First-principles data

crystal & symmetry & system & functional & remark & result & observed \\
\hline
W$_{2}$Cr & - & slab cut parallel to the (101) plane, parent-cubic {310} orientation, thickness of about 12 Å, with replacement of the outermost tungsten by molybdenum & optB88-vdW & - & electronic density of states near the Fermi level (within about 0.2 eV) 0.783 states/eV per atom & - \\
IrSi & #14 & (010) face, film 11.4 angstroms in thickness & BEEF-vdW & - & work function 5.0 eV & IrSi (Pnma): work function 5.08 eV (photoemission in UHV) \\
mullite-type Bi$_{2}$Fe$_{4}$O$_{9}$ & - & - & DFT (r2SCAN) & not the ground state & computed largest energy gap near the Fermi level 0.875 eV; computed ε(lowest unoccupied) − ε(highest occupied) 0.875 eV & band gap 2.1 eV (approximate value) \\
LaIrSn & #189 & (10-10) face, film 19.3 angstroms in thickness & DFT (r2SCAN) & - & average nearest-neighbor distance 2.874 Å; separation of the film's two opposite outermost atomic planes 18.11 Å; closest atom–atom distance 2.693 Å & - \\
RbAgO2 & Cmcm & - & DD-r2SCANH & - & computed electronic band gap 3.7 eV & - \\
zincblende ZnO & - & Ru-for-Zn substitution, 1-in-16 replacement & WC & doubtful: the moment doesn't fit the electron count, so bands are partly filled on this k-mesh & total magnetic moment per cell 4.406 μ_B; maximum site-projected spin moment 2.924 μ_B & - \\
PtAgBi$_{2}$ & #164 & (10-10) face, film 11.5 angstroms in thickness & optB88-vdW & - & work function 4.2 eV & - \\
GeBi$_{4}$Te$_{7}$ & #164 & Li-for-Bi substitution (site 2 of 2), 1-in-12 replacement & r2SCAN+rVV10 & - & lattice constant a 4.326 Å; lattice parameter c 24.13 Å; doped-site bond distance d$_{avg}$, averaged over the 6 nearest neighbours 3.043 Å; ΔV/V (per-atom volumes) -2.698 % & - \\
elpasolite Rb$_{2}$NaCuF$_{6}$ & - & Cd-for-Cu substitution, 1-in-4 replacement & DFT (r2SCAN) & - & lattice constant a 8.451 Å; doped-site bond distance d$_{avg}$, averaged over the 6 nearest neighbours 2.114 Å; ΔV/V (per-atom volumes) 3.853 % & - \\
GaAl$_{5}$N$_{6}$ & #38 & - & DFT (r2SCAN) & - & lattice constant a 4.223 Å; unit-cell parameter b 3.297 Å; lattice parameter c 17.14 Å & - \\
CaYAuSn & F-43m & (110) surface, 10.3 Å film & r2SCAN+SOC & - & work function 3.4 eV & - \\
Chevrel-phase YMo$_{6}$S$_{8}$ & #148 & - & DFT (r2SCAN) & - & electronic density of states near the Fermi level (within about 0.4 eV) 0.361 states/eV per atom & - \\
Li$_{2}$BaSrSb$_{2}$ & #164 & (11-20) face, film 7.2 angstroms in thickness & DFT (LDA) & - & E$_{vac}$ − E$_{VBM}$ 3.7 eV & - \\
ordered Zr$_{0.625}$Ti$_{0.375}$N & #10 & neutral Ti vacancy (site 3 of 3), 32-site supercell, all Δμ = 0 relative to the elemental phases & DFT (PBEsol) & - & E$_{f}$ 3.9 eV & - \\
Y$_{2}$Cu$_{2}$O$_{5}$ & #12 & - & DFT (PBEsol) & - & lowest zone-center optical phonon frequency (negative if imaginary) 100.5 cm⁻¹ & - \\
TaSn$_{4}$S$_{6}$Se$_{4}$ & #156 & Bi-for-Sn substitution (site 2 of 4), 1-in-12 replacement & MACE-MPA-0 (machine-learned potential) & doubtful: it includes the strain energy of another functional's geometry & ΔE$_{sub}$ 0.9 eV & - \\